Calculations on the (130) surface of Sr2AuIn5 (Cmcm) with r2SCAN yield a work function Φ of 3.51 eV.
With derived from AFQMC on cohesion (with the RPA's size correction), we obtain for BaAgTeF (P4/nmm) a correlation component E_coh^corr of the cohesive energy of 1.42 eV atom⁻¹.
With r2SCAN, we obtain for Nb2Se2S (P21/m) (remark: the magnetic order is undecided) a magnetic moment of 0.02 μB per atom.
With r2SCAN, we obtain for the (111) Ni3Ga surface (Pm-3m) a work function Φ of 4.81 eV.
With PBEsol, we obtain for the (11-22) MgZn2-type TiZn2 surface a surface energy of 1.79 J/m2.
With r2SCAN, we obtain for the (10-10) V2Cu3Sb4 surface (P63/mmc) a surface energy of 0.98 J/m2.
Calculations on Mn2Fe3Cr(PO4)6 (P1) with HSE06 yield a calculated minimum direct band gap of 2.20 eV, a density of 3.52 g/cm³ and a decomposition energy (negative if stable) of 58 meV atom⁻¹.
Calculations on Mn2Ti3O8 (P4332) with HSE06 yield a modulus of elasticity (HSE06) of 121 GPa, a shear modulus (HSE06) of 45 GPa and a bulk modulus B of 134.9 GPa.
With r²SCAN+rVV10, we obtain for the (011) SrCaMgAs2 surface (Cmc21) a surface energy of 0.92 J/m2.
Calculations on Fe5Ge2 (C2/m) with r²SCAN+rVV10 yield a volume of 12.3 Å3/atom.
When SnS (Pnma) is measured, the volume is 24.19 Å³/atom (diffraction). With r²SCAN+rVV10, we obtain for alpha-SnS (Pnma) a volume of 24.6 Å3/atom.
Calculations on the (31-2) RbCr3S5 surface (C2/m) with r2SCAN yield a surface energy of 0.73 J/m2.
Calculations on the (100) surface of HfP2S6 (Fdd2) with r2SCAN yield a surface energy of 0.18 J/m2.
Calculations on Sc2PbS (P63/mmc) with rev-vdW-DF2 yield a magnetic moment of 0.00 μB per atom.
Calculations on Li5PS (P4/mmm) with the RPA on formation and cohesion (on r²SCAN's orbitals) yield a RPA formation energy of -1.07 eV atom⁻¹ and a RPA atomization energy per atom of 2.97 eV atom⁻¹.
With r2SCAN, we obtain for wurtzite LiBr (P63mc) a minimum principal piezoelectric strain coefficient for a field along the polar axis of -8.0 pC/N, a largest squared coupling factor of the thickness-shear mode of 8.8 %, a highest e31,f of a substrate-clamped film of 0.27 C m⁻² and a highest thin-film figure of merit for energy harvesting (e31,f²/ε) of 1.6 GPa.
Calculations on MnFeSi2 (P21) with r2SCAN yield a modulus of elasticity in shear of 119 GPa and a Young modulus of 295 GPa.
With r2SCAN, we obtain for TbMgCo4 (F-43m) an enthalpy of formation of -0.08 eV atom⁻¹.
With r2SCAN, we obtain for MoCoSi (Pnma) a density of 8.13 g/cm³, a decomposition energy (negative if stable) of 19 meV atom⁻¹, an atomization energy per atom of 5.41 eV atom⁻¹ and a density of states at the Fermi level of 0.52 per eV per atom.
Calculations on Ra6Ca7H26 (C2/m) with r2SCAN yield a volume of 17.3 Å3/atom.
With r2SCAN, we obtain for Ag4HfTe4 (I-42m) an incompressibility of 38 GPa.
With r2SCAN, we obtain for Ni3Zn (I4/mmm) a largest atomic magnetic moment of 0.72 μB, a saturation magnetisation μ_0M_s of 0.41 T, a magnitude of the spin polarization at the Fermi level of 62 % and an energy of the lowest non-ferromagnetic order relative to the ferromagnetic state of 34 meV per magnetic atom.
Calculations on the (110) YTaN2 surface (Pnma) with r2SCAN yield a work function Φ of 3.13 eV.
With AFQMC on the volume (with the RPA's size correction), we obtain for TiGeF6 (Fm-3m) a B_0 (AFQMC) of 66 GPa, an AFQMC atomic volume of 17.19 Å3/atom and a relative AFQMC correction to the equilibrium volume of -0.1 %.